First-principles data

When rhombohedral In₂ZnS₄ (space group R3m) is calculated with r2SCAN+rVV10, the volume is 22.7 Å³ per atom. As measured, it has a volume of 22.65 Å³/atom (diffraction).

We ran our DFT code (r2SCAN) on beryllium-doped c-BN grown at 1700 °C (anion share 1) with a doping level of 10^19.4 cm⁻³ (remark: an upper limit) and found that its log10 of the compensating charge per cm³ is 12.

When CrB-type NbB is calculated with GGA-PBE, the energy of formation is -0.80 eV per atom.

We ran r2SCAN+rVV10 on Br-site Se in MgCsBr₃ (space group P6₃/mmc) and found that its room-temperature width of the acceptor's emission band is 0.48 eV and its defect's Huang-Rhys factor is 29.6.

We ran DD-RSH-CAM, with the vacuum from r2SCAN+rVV10 on a (001) slab of BaTeO₃ (space group P2₁/m) and found that its ionisation energy by DD-RSH-CAM at the most stable face is 6.29 eV and its electron affinity by DD-RSH-CAM is 1.58 eV.

We ran r2SCAN+rVV10 on CrCl2 (space group P21/c) and found that its density is 3.07 g/cm³, its energy above competing phases is 14 meV/atom and its cohesive energy is 3.56 eV/atom. In the lab, CrCl2 (Pnnm) shows a density of 2.88 g/cm³ (298 K) and a cohesive energy of 3.58 eV per atom (heats of formation).

When Si: silicon with 2 B added and 3 Si removed, in charge state −1, structure 38d388 is calculated with our DFT code (PBEsol), the energy from the start is -0.30 eV.

When MoS₂ containing 10^15.7 As atoms/cm³, grown at 675 °C and anion richness 1 (0 = anion-poor, 1 = anion-rich) is calculated with VASP (PBEsol with hybrid band edges), the log10 of the holes per cm³ is 15.43, the acceptor level is 0.196 eV and the supersaturation is 0.589 eV.

When ThSbTe (space group P4/nmm) is calculated with r2SCAN+rVV10, the volume is 29.8 Å³ per atom.

When tetragonal Rb₂TeBr₆ (space group I4/m) is calculated with r2SCAN+rVV10, the energy of formation is -1.19 eV per atom.

We ran r²SCAN on Pb₂CdNp (space group P4/mmm) and found that its volume is 27.1 Å³ per atom.

We ran r²SCAN on ScZn₂CuS₄ (space group P3m1) and found that its net moment is 0.00 μB per atom.

We ran r²SCAN on a (20-25) slab of Ti₄YNd₃O₁₄ (space group R-3m) and found that its surface energy is 1.13 J/m².

When a (0001) slab of Cu₄SrCsSi₂ (space group P6₃/mmc) is calculated with r2SCAN+rVV10, the surface energy is 0.47 J/m².

When Gd₂La₂Ba₃O₉ (space group R3) is calculated with r²SCAN, the net moment is 0.00 μB per atom.

We ran r²SCAN on NbCo2B (space group Cmcm) and found that its largest atomic moment is 1.32 μB, its magnetisation is 0.00 T, its size of the spin polarisation at Fermi level is 0.0 % and its lead of parallel spins over the best other order is -56 meV per magnetic atom.

We ran r2SCAN+rVV10 on CdLaKTe₃ (space group R3m) and found that its volume is 37.2 Å³ per atom.

We ran VASP (PBE, half hole) on the silicon dimer terminated by NC– (left) and –F (right) at a strain of +1.5% and found that its N 1s shift is -1.20 eV.

When Sn₂AuPt₅ (space group I4mm) is calculated with r²SCAN, the volume is 16.6 Å³ per atom.

When ZnCuAgCl₄ (space group Pc) is calculated with r²SCAN, the theoretical band gap is 1.65 eV.

When V₂Cr₂Pb₅O₁₆ (space group C2) is calculated with r2SCAN+rVV10, the density is 6.56 g/cm³, the energy above competing phases is 52 meV/atom and the cohesive energy is 5.05 eV/atom.

We ran VASP (mBJ) on −2%-strained GaIn₃As₃P and found that its log10 of the direct electron Auger coefficient Cn is -29.62 cm⁶/s, its log10 of the direct hole Auger coefficient Cp is -28.65 cm⁶/s and its height of the lowest X or L valley is 0.389 eV.

We ran VASP (PBEsol with hybrid band edges) on gallium-doped germanium with a dopant concentration of 10^19.91 cm⁻³, grown at 720 °C under a hydrogen partial pressure of 10^−1 bar and subsequently annealed at 300 °C (remark: in holes, at the solubility limit) and found that its log10 of the doping limit per cm³ is 20.51.

We ran HSE (25% exact exchange in Si, 33% in Ge) defect energies with mass action on 500 °C-grown Ge_(1−x)Si_x:Ga (x = 43%, Ga concentration 10^19.62 cm⁻³) and found that its log10 of the holes per cm³ is 19.62 and its supersaturation is 0.000303 eV.